Calculations on a sheet of HfZrS2Se2 (+2% biaxial strain in its plane) with revPBE yield an ionization potential of 5.93 eV.
Calculations on LuGaPAs [Pmm2] (-0.8% (010) biaxial strain) with DFT-PBEsol yield a lowest optical phonon at the zone centre (negative if imaginary) of 43.57 cm⁻¹.
With DFT-PBE, we obtain for MnFePtCo5 [Pmmm] (under uniaxial strain of +1% in the [010] direction) a density of states within about 0.2 eV of the Fermi level of 1.197 states/eV per atom, a spin polarisation near the Fermi level of -42.53 %, a largest spin moment on one atom of 3.068 μB, an energy relative to the unstrained cell of 0.761 meV/atom and a uniaxial stress, positive in tension of 2.102 GPa.
Calculations on ordered Ta0.25Nb0.75C [C2/m] with DFT-r2SCAN yield a formation energy of -0.71 eV per atom.
With DFT (LDA), we obtain for CrSe2 [P-3m1] (-1.5% (0001) biaxial strain) a density of states within about 0.2 eV of the Fermi level of 0.663 states/eV per atom, a mean Fermi velocity of 3.082 10⁵ m/s, a spin polarisation near the Fermi level of 75.66 %, a largest spin moment on one atom of 2.236 μB, an energy relative to the unstrained cell of 3.614 meV/atom and a mean in-plane stress, positive in tension of -1.979 GPa.
Calculations on NdOCl [Cmme] (under uniaxial strain of +2% in the [100] direction) with DFT-PBE yield a volume of 18.7 Å³ per atom. Measurements on unstrained NdOCl (P4/nmm) find a volume of 18.25 Å³/atom (diffraction).
With DFT-PBEsol, we obtain for Na3Li3CdBr8 [C2/m] (+1.5% (100) biaxial strain) a mean electron effective mass of 0.38 electron masses.
With DFT-r2SCAN, we obtain for L12 TiPt3 [Pm-3m] a bulk modulus of 259 GPa.
Calculations on BiNbBr8 [C2/m] (-1.5% (001) biaxial strain) with PBE+D3(BJ) yield a volume of 31.5 Å³ per atom.
With rigid-ion Morse (force field), we obtain for GdScO3 [Pnma] (under uniaxial strain of +1.5% in the [100] direction) an energy relative to the unstrained cell of 2.117 meV/atom and a uniaxial stress, positive in tension of 3.557 GPa.
With HSE06@PBE, we obtain for moschelite (HgI) [I4/mmm] (+1.5% uniaxial strain along [100], other dimensions held) a calculated smallest direct gap of 2.637 eV.
With DFT-PBEsol, we obtain for WTiO4 [Cmmm] (+3% uniaxial strain along [010]) a volume of 11.0 Å³ per atom.
With DFT-PBE, we obtain for La2ScRuO6 [P4/mmm] (at 6 GPa) a net magnetic moment of 0.07 μB per atom.
With PET-OMat-S (machine-learned potential), we obtain for cubic SrCl2 a volume of 29.1 Å³ per atom. Experimentally, it has a volume of 28.23 Å³/atom (diffraction).
Calculations on AgNO3 [R3m] with DFT-PBE (remark: doubtful) yield a hole mass (harmonic mean over directions) of 2.391 m_e.
Calculations on InFe3O6 [R3] ((0001)-plane biaxial strain: +2%, cell clamped out of plane) with DFT-PBEsol yield a largest spin moment on one atom of 3.795 μB and a mean in-plane stress, positive in tension of 8.591 GPa.
With DFT-r2SCAN, we obtain for YIn3N4 [Pm-3m] a volume of 13.2 Å³ per atom.
Calculations on Zn2HfGeO6 [R3] with DFT-PBEsol yield a formation energy of -2.18 eV per atom.
Calculations on HfNiGe [F-43m] (+2% biaxial strain in the (001) plane, other dimensions held) with DFT-PBEsol yield a mean distance to the nearest neighbour of 2.538 Å, a shortest distance from Hf to its first shell of neighbours of 2.538 Å and a longest distance from Hf to its first shell of neighbours of 2.538 Å.
With RPBE, we obtain for BaMnSb2 [I4/mmm] a largest spin moment on one atom of 4.027 μB. Experiment gives BaMnSb2 (I4/mmm) an ordered moment of 3.95 μB (for Mn, at 4 K, by neutron diffraction, on a single crystal).
With DFT-PBEsol, we obtain for La2TiFeO6 [R-3] a volume of 12.0 Å³ per atom.
With PET-OMat-S (machine-learned potential), we obtain for RhAl3 [Pm-3m] (under uniaxial strain of +1% in the [111] direction) an energy relative to the unstrained cell of 0.589 meV/atom and a uniaxial stress, positive in tension of 1.260 GPa.
With DFT (LDA), we obtain for GeSi11 [Pmm2] (remark: doubtful) a mean electron effective mass of 0.26 electron masses.
With DFT-r2SCAN, we obtain for a sheet of Sc4SiOCl4 (remark: doubtful) a work function of 4.30 eV.